Simulation summary

VSe [P63/mmc], under biaxial strain of -2.4% in the (0001) plane, other dimensions fixed by hybrid DFT (HSE06) (remark: not the ground state; without LO-TO splitting) => ω_max(Γ) 274 cm^-1
PdZnAs [F-43m] by DFT (PBEsol) => volume per atom 17.1 Å³/atom
Sr2Ru4GaGeAs2 [Amm2] by DFT (r2SCAN) => volume per atom 19.3 Å³/atom
ZnNaRbS2 [C2/c] by DFT (r2SCAN) => lowest q = 0 optical phonon frequency ν_opt (minus sign if imaginary) 39.71 cm^-1, mean high-frequency relative permittivity 3.714, static refractive index n(0) averaged over directions 1.927
CaLiAuAl [Cmc21] by DFT (PBEsol) => lowest q = 0 optical phonon frequency ν_opt (minus sign if imaginary) 58.63 cm^-1, λep 0.368, conduction-electron mean free path at room temperature 7.464 nm
TlAgSe2 [R-3m], ε_biax = -1.2% in the (11-20) plane by DFT (r2SCAN) => electronic DOS in a window of about ±0.2 eV centered on the Fermi energy 0.584 states/eV per atom, Fermi velocity averaged over the Fermi surface 4.920 10⁵ m/s, strain energy Es 1.816 meV atom⁻¹, direction-averaged in-plane stress σip (positive for tension) -1.072 GPa
HfSn2S6 [P-3m1] by rVV10 => calculated energy band gap 0.95 eV
SrPdO3 [C2/m] by B3PW91 => calculated energy band gap 3.35 eV
Al2IrMo5 [P-4m2] by DFT (PBEsol) => electronic DOS in a window of about ±0.2 eV centered on the Fermi energy 0.627 states/eV per atom, arithmetic mean of the Voigt and Reuss shear moduli 114.7 GPa, E_Hill 297.8 GPa, C11 432.3 GPa, C12 156.2 GPa, C13 139.4 GPa
PbCs2Se2O8 [R-3m] by DFT (PBEsol) (remark: doubtful: two programs disagree under PBEsol) => conduction-band effective mass 0.64 mₑ
NbTe2IBr [P-1] by rVV10 => electronic DOS in a window of about ±0.2 eV centered on the Fermi energy 0.229 states/eV per atom, arithmetic mean of the Voigt and Reuss shear moduli 10.16 GPa, E_Hill 26.57 GPa, VRH Poisson's ratio 0.307
CaSr3Ge4 [Cm] by DFT (PBEsol) => vL (polycrystal) 4.283 km/s, transverse sound velocity vt of the polycrystalline aggregate 2.569 km/s, Debye temperature from elastic wave velocities 282.1 K
ScRh2Si2 [Fmmm] by DFT (PBEsol) => calculated energy band gap 0.00 eV
stannite HgCu2GeS4 [I-42m] by DFT (PBEsol) => enthalpy of formation -0.34 eV/atom
ZrHf3Cl8 [R3m] by HSE06+D3 => largest normal-mode wavenumber at the simulation cell's Brillouin-zone center 338.2 cm^-1, ΔH_mix relative to ZrCl2 (R3m) and HfCl2 (R3m) -0.053 meV atom⁻¹
CsMgZn3Bi3 [Pmm2] by DFT (PBEsol) (remark: without LO-TO splitting) => ω_max(Γ) 232 cm^-1
SnIn2MgN4 [I-42m] by hybrid DFT (HSE06) => calculated direct gap Eg,dir 1.345 eV, directionally averaged hole effective mass (harmonic mean) 0.319 mₑ, arithmetic mean of the Voigt and Reuss shear moduli 62.70 GPa, E_Hill 163.6 GPa, C11 183.8 GPa, C12 114.9 GPa
AuKCsP [P21/m], at 2 gigapascals by DFT (r2SCAN) (remark: doubtful) => static εr 10.9
PdPtNi2V2 [Pmm2], ε_biax = -1% in the (100) plane by DFT (PBEsol) => electronic DOS in a window of about ±0.2 eV centered on the Fermi energy 0.838 states/eV per atom, strain energy Es 3.385 meV atom⁻¹, direction-averaged in-plane stress σip (positive for tension) -4.331 GPa
AlGaNAs [Pmn21] by MACE-MPA-0 (machine-learned potential) => volume per atom 16.5 Å³/atom
BaSiO3 [R-3m], uniaxial ε_[1-100] = -4.5%, ε⊥ = 0 by PET-MAD-S 1.6 (machine-learned potential) => strain energy Es 22.80 meV atom⁻¹, stress along the uniaxial loading direction (positive for tension) -14.43 GPa
In4NPAs2 [P-42m] by DFT (LDA) => Debye temperature from elastic wave velocities 260.7 K
Sr2SnPbSi [Pm], -2.4% biaxial strain in the (010) plane by r2SCAN+SOC => electronic DOS in a window of about ±0.2 eV centered on the Fermi energy 0.309 states/eV per atom, strain energy Es 11.05 meV atom⁻¹, direction-averaged in-plane stress σip (positive for tension) -2.417 GPa
Cs2HgGeS4 [C2] by DFT (r2SCAN) => enthalpy of formation -0.91 eV/atom
NiTi2 [I4/mmm] by DFT (r2SCAN) => cell length a 2.992 angstrom, lattice constant c 9.680 angstrom, ρ_calc 5.919 g/cm^3, nearest-neighbor distance averaged over all atoms 2.605 angstrom, minimum first-shell distance around Ti 2.605 angstrom, longest Ti–X distance (X = first-shell neighbor) 3.320 angstrom
Mg2HgZn2Se5 [R3m] by PET-OMat-S (machine-learned potential) => volume per atom 26.3 Å³/atom
Zr3N4 [R-3m] by DFT (PBEsol) => lowest q = 0 optical phonon frequency ν_opt (minus sign if imaginary) 89.03 cm^-1, Tr(κL)/3 at room temperature 8.440 W m⁻¹ K⁻¹, phonon thermal conductivity perpendicular to the c-axis at room temperature 9.035 W m⁻¹ K⁻¹, κL,c(300 K) 7.249 W m⁻¹ K⁻¹, mean phonon thermal conductivity κph at room temperature, excluding phonon-isotope scattering 8.540 W m⁻¹ K⁻¹
Zn3HgSeTe3 [Pmm2] by TASK => conduction-band effective mass 0.12 mₑ
Pb5S3Se2 [R-3m] by CAM-B3LYP => volume per atom 28.5 Å³/atom
T′-phase CuLa2O4 by AM05 => volume per atom 14.1 Å³/atom [experiment: CuLa2O4 (Cmce): volume 13.58 Å³/atom (diffraction)]
Ga2CuLiSe3S [P1] by DFT (r2SCAN) => volume per atom 21.6 Å³/atom
RuNiPd8V2 [C2/m], uniaxially strained by +0.8% along [010] by WC => electronic DOS in a window of about ±0.4 eV centered on the Fermi energy 1.121 states/eV per atom